Calculated properties

DFT-r2SCAN predicts that orthorhombic PdTh (Cmcm) has a volume of 24.7 Å3/atom. Experimentally, PdTh (Pnma) has a volume of 24.25 Å³/atom (diffraction). phonons alone in PBEsol, at 300 K predicts that rhombohedral Ti₃NaN₄ (R3̄m) has an electron MFP at 300 K of 1.1 nm.